First-principles data

Task: estimate the PET-OMat-S (machine-learned potential) result for SnMn2BaO6 (space group P4/mmm).
Answer: Hill shear modulus 68.76 GPa, Hill-averaged Young's modulus 177.5 GPa, stiffness matrix element C11 207.9 GPa, stiffness matrix element C12 113.5 GPa, stiffness matrix element C13 96.89 GPa and stiffness matrix element C33 241.1 GPa

Task: estimate the WC result for MnSe (space group R-3m).
Answer: calculated band gap 0.53 eV
In the lab, MnSe (NaCl type, Fm-3m) shows a band gap of 2.5 eV.

Task: estimate the CHGNet 0.3.0 (machine-learned potential) result for SnGa2Co6Mn3 (space group P-3m1) (uniaxial strain ε = -2.4% along [0001]).
Answer: V/N 12.2 Å^3/atom

Q: What does DFT-PBE give for B1 InN (starting from the Cmcm structure)?
A: The V/N is 13.0 Å^3/atom.
Experimentally, InN (P63mc) has a volume of 15.39 Å³/atom (diffraction).

Task: estimate the DFT-r2SCAN result for Ga3PAs2 (space group P3m1).
Answer: bulk modulus 79 GPa

Task: estimate the DFT-PBE result for FeMnBi2O6 (space group R3).
Answer: V/N 12.6 Å^3/atom

Q: What does DFT-PBE give for ordered Ga0.25Sc0.75N (space group Pmm2) (2 GPa)?
A: The length of lattice vector a is 3.610 Å, the lattice parameter b is 4.502 Å, the unit cell dimension c is 6.351 Å, the density is 4.192 g/cc, the ⟨dNN⟩ is 2.073 Å and the shortest bond length from Sc to its first coordination sphere is 2.065 Å.

Q: What does DFT-r2SCAN give for LuCu2Y (space group Fm-3m)?
A: The stiffness matrix element C44 is 39.66 GPa, the Poisson's ratio (Voigt–Reuss–Hill average) is 0.288, the longitudinal wave velocity of the polycrystalline aggregate is 4.032 km/s, the vt (polycrystal) is 2.201 km/s and the elastic-constant Debye temperature TD is 269.6 K.

Task: estimate the DFT-PBEsol result for Mg3Cd3S5Te (space group P3m1) (+2.25% shear deformation between [0001] and [1-100]).
Answer: ⟨dNN⟩ 2.498 Å, shortest bond length from Cd to its first coordination sphere 2.509 Å and longest Cd bond length in the first coordination shell 2.803 Å

Q: What does PET-OMAD-S (machine-learned potential) give for In2GaN2Sb (space group P3m1)?
A: The V/N is 18.6 Å^3/atom.

Task: estimate the DFT-PBEsol result for MoZr2N3 (space group I4/mmm).
Answer: mean density of states in a window of roughly ±0.4 eV centred on EF 0.462 states/eV per atom

Task: estimate the DFT-PBE result for TiCo2Ta (space group P4/mmm) (+1.2% shear strain between [001] and [110]).
Answer: mean density of states in a window of roughly ±0.4 eV centred on EF 0.861 states/eV per atom and maximum local spin moment 0.974 μ_B

Q: What does RPBE give for NbRuBa2O6 (space group P4/mmm)?
A: The mean density of states in a window of roughly ±0.2 eV centred on EF is 0.253 states/eV per atom, the spin polarization P close to the Fermi level is -44.78 % and the maximum local spin moment is 0.749 μ_B.

Q: What does DFT (LDA) give for PbCsFBr2 (space group P4/mmm) (uniaxial strain ε = -0.75% along [110])?
A: The direction-averaged hole mass mh (harmonic mean) is 0.157 m_e, the E_strained − E_unstrained is 0.105 meV per atom and the tension-positive uniaxial stress is -0.112 GPa.

Task: estimate the BLYP result for Sn2Ni2CuAg3 (space group P-4m2) (under biaxial strain of +0.8% in the (001) plane) (remark: doubtful: it relaxed to a cell whose proportions differ from the given one's by over 8%).
Answer: calculated band gap 0.00 eV

Task: estimate the DFT-PBE result for WTiO2 (space group P-6).
Answer: V/N 11.1 Å^3/atom

Task: estimate the PBE+D3(BJ) result for CuSbPCl (space group P3m1).
Answer: length of lattice vector a 3.723 Å, unit cell dimension c 6.801 Å, density 5.121 g/cc and ⟨dNN⟩ 2.545 Å

Task: estimate the DFT-r2SCAN result for Ti2NBr (space group P-6m2) (under biaxial strain of +1% in the (0001) plane).
Answer: mean density of states in a window of roughly ±0.2 eV centred on EF 0.475 states/eV per atom and average vF 3.091 10⁵ m/s

Q: What does SCAN give for PbMgS2 (space group R3m) (at 3 GPa)?
A: The calculated band gap is 1.26 eV.

Q: What does DFT-PBEsol give for Rh2O3(II)-type Al2O3?
A: The V/N is 8.4 Å^3/atom.
Experiment gives Al2O3 (R-3c) a volume of 8.50 Å³/atom (diffraction).

Q: What does DFT-r2SCAN give for Mn2CsP2 (space group I4/mmm) (AFM, alternating (100) planes)?
A: The mean density of states in a window of roughly ±0.4 eV centred on EF is 0.549 states/eV per atom and the maximum local spin moment is 2.860 μ_B.
Experimentally, Mn2CsP2 (I4/mmm) has an ordered moment of 2.94 μB (for Mn, at 3.5 K, by neutron diffraction, on a powder).

Q: What does WC give for Sn4Au2NiCo (space group C2/m)?
A: The elastic-constant Debye temperature TD is 250.8 K.

Task: estimate the GLLB-SC result for W2InCuO8 (space group C2/c) (under biaxial strain of +1% in the (001) plane, other dimensions fixed).
Answer: calculated minimum direct band gap 1.824 eV

Q: What does rev-vdW-DF2 give for a freestanding sheet of GeSb2S4 (-0.5% in-plane biaxial strain) (remark: doubtful)?
A: The E_vac − E_VBM is 6.16 eV.